Simulation summary

## P4N4Br8 [I-4]
r²SCAN+rVV10 results
remark: without LO-TO splitting
highest-frequency Γ mode without LO–TO splitting: 1222 cm-1

## CsH4F5 [Fdd2]
r2SCAN results
remark: without LO-TO splitting
highest-frequency Γ mode without LO–TO splitting: 3454 cm-1

## ordered Se4I0.5Br0.5 [P1]
r²SCAN+D4 results
remark: without LO-TO splitting
highest-frequency Γ mode without LO–TO splitting: 250 cm-1

## strontium metatantalate (SrTa2O6) [P4/mmm]
r2SCAN results
remark: without LO-TO splitting
highest-frequency Γ mode without LO–TO splitting: 906 cm-1

## Ra2LaBiO6 [R-3]
r2SCAN results
remark: without LO-TO splitting
highest-frequency Γ mode without LO–TO splitting: 648 cm-1

## sodium cyanate (NaOCN) [R3m]
r2SCAN results
remark: without LO-TO splitting
highest-frequency Γ mode without LO–TO splitting: 2270 cm-1

## Lu2Zr3O9 [P1]
r2SCAN results
remark: without LO-TO splitting
highest-frequency Γ mode without LO–TO splitting: 693 cm-1

## Cs3Au3As2 [R-3m]
r²SCAN+rVV10 results
remark: without LO-TO splitting
highest-frequency Γ mode without LO–TO splitting: 219 cm-1

## RaMgAcTaO6 [P42/mmc]
r2SCAN results
remark: without LO-TO splitting
highest-frequency Γ mode without LO–TO splitting: 786 cm-1

## AlSCl [P3m1]
r²SCAN+rVV10 results
remark: without LO-TO splitting
highest-frequency Γ mode without LO–TO splitting: 582 cm-1

## Cs3AgS2 [R-3c]
r²SCAN+rVV10 results
remark: without LO-TO splitting
highest-frequency Γ mode without LO–TO splitting: 341 cm-1

## Sr2LuTaO6 [P21/c]
r2SCAN results
remark: without LO-TO splitting
highest-frequency Γ mode without LO–TO splitting: 812 cm-1

## double perovskite Ba2LuNbO6
r2SCAN results
remark: without LO-TO splitting
highest-frequency Γ mode without LO–TO splitting: 805 cm-1

## Na3AsF6 [C2/m]
r2SCAN results
remark: without LO-TO splitting
highest-frequency Γ mode without LO–TO splitting: 675 cm-1

## natroxalate (sodium ethanedioate)
HSE06 results
remark: without LO-TO splitting
highest-frequency Γ mode without LO–TO splitting: 1704 cm-1
experimental value: highest zone-centre phonon 1643 cm⁻¹ (Raman microprobe)

## cubic thallium monoiodide
r²SCAN+rVV10 results
remark: without LO-TO splitting
highest-frequency Γ mode without LO–TO splitting: 35 cm-1
experimental value: zone-centre TO phonon 52 cm⁻¹ (CsCl type)

## PbNb(BF4)F6 [P1]
r²SCAN+rVV10 results
remark: without LO-TO splitting
highest-frequency Γ mode without LO–TO splitting: 1147 cm-1

## FePO4 [C222]
PBEsol+U results
remark: without LO-TO splitting
highest-frequency Γ mode without LO–TO splitting: 1154 cm-1

## Mn3O(CN2)2 [P-3m1]
PBE+U results
remark: without LO-TO splitting
highest-frequency Γ mode without LO–TO splitting: 2189 cm-1

## HfZr2O6 [P42/nmc]
r2SCAN results
remark: without LO-TO splitting
highest-frequency Γ mode without LO–TO splitting: 658 cm-1

## Sr2CaF6 [Immm]
r2SCAN results
remark: without LO-TO splitting
highest-frequency Γ mode without LO–TO splitting: 352 cm-1

## alpha-molybdenum(III) chloride [C2/m]
PBE+U+D3 results
remark: without LO-TO splitting
highest-frequency Γ mode without LO–TO splitting: 317 cm-1

## WSeS [R3m]
r²SCAN+rVV10 results
remark: without LO-TO splitting
highest-frequency Γ mode without LO–TO splitting: 426 cm-1
experimental value: WSeS (P3m1): highest zone-centre phonon 422 cm⁻¹ (film, 1 layer, 10 K, Raman)

## bismuth(III) chloride (BiCl3) [Pnma]
r²SCAN+D4 results
remark: without LO-TO splitting
highest-frequency Γ mode without LO–TO splitting: 308 cm-1

## rubidium cadmium trichloride (RbCdCl3) [P4/mmm]
r²SCAN+rVV10 results
remark: without LO-TO splitting
highest-frequency Γ mode without LO–TO splitting: 295 cm-1

## AcCl2F [P63/mmc]
r²SCAN+rVV10 results
remark: without LO-TO splitting
highest-frequency Γ mode without LO–TO splitting: 315 cm-1

## KCoIO6 [P312]
PBE+U results
remark: without LO-TO splitting
highest-frequency Γ mode without LO–TO splitting: 673 cm-1

## Lu2Ti2O5Se2 [I4/mmm]
r2SCAN results
remark: without LO-TO splitting
highest-frequency Γ mode without LO–TO splitting: 858 cm-1

## rhombohedral cesium triiodogermanate
r²SCAN+rVV10 results
remark: without LO-TO splitting
highest-frequency Γ mode without LO–TO splitting: 134 cm-1

## Rb2Ag2SiTe4 [Ibam]
r²SCAN+rVV10 results
remark: without LO-TO splitting
highest-frequency Γ mode without LO–TO splitting: 364 cm-1

## Rb2Ba2Te3 [I213]
r²SCAN+rVV10 results
remark: without LO-TO splitting
highest-frequency Γ mode without LO–TO splitting: 104 cm-1

## NaC4N3 [R-3c]
r2SCAN results
remark: without LO-TO splitting
highest-frequency Γ mode without LO–TO splitting: 2283 cm-1